When BaNi4O8 (space group P-3m1, #164) is calculated with r2SCAN+U, the ΔEf is -1.22 eV atom⁻¹.
When Ag3F8 (space group P2_1/c, #14) is calculated with r2SCAN+rVV10, the V/N is 13.0 Å3/atom. Measurements on it find a volume of 13.71 Å³/atom (diffraction).
When CaSnO2 (space group P2_1/c, #14) (no spin) is calculated with r2SCAN meta-GGA, the ΔEf is -2.31 eV atom⁻¹.
When FeRu (space group P-6m2, #187) is calculated with r2SCAN meta-GGA, the magnetic moment is 0.00 Bohr magnetons per atom.
We ran r2SCAN meta-GGA on MgGeAs2 (space group I-42d) and found that its incompressibility is 60 GPa.
We ran r2SCAN+rVV10 on Ag3ScZrTe5 (space group P-1, #2) and found that its volumetric mass density is 6.82 g/cm³, its ΔE vs. competing phases is 22 meV per atom and its E_coh per atom is 3.91 eV atom⁻¹.
We ran HSE06 hybrid DFT on Mg3Si4(BF4)6F16 (space group C2, #5) and found that its computed bandgap is 10.32 eV.
We ran r2SCAN meta-GGA on an E-phase TiNiSi(112) slab (no spin) and found that its electron work function is 4.49 eV.
When CoFeC2N6H12S4 (space group P1, #1) is calculated with r2SCAN+rVV10, the volumetric mass density is 1.99 g/cm³, the ΔE vs. competing phases is 30 meV per atom and the E_coh per atom is 3.97 eV atom⁻¹.
When Ga2RuO6 (space group P21/c) is calculated with r2SCAN meta-GGA, the ΔEf is -1.47 eV atom⁻¹.
When Be3SiS5 (space group P6_3mc, #186) is calculated with diffusion Monte Carlo on cohesion (with LDA's fixed nodes, against r2SCAN), the DMC correction to the cohesive energy is -0.15 eV atom⁻¹.
When ScHf2Ni9 (space group R-3m, #166) is calculated with DFT (PBEsol), the shear modulus of elasticity is 82 GPa and the elastic modulus is 215 GPa.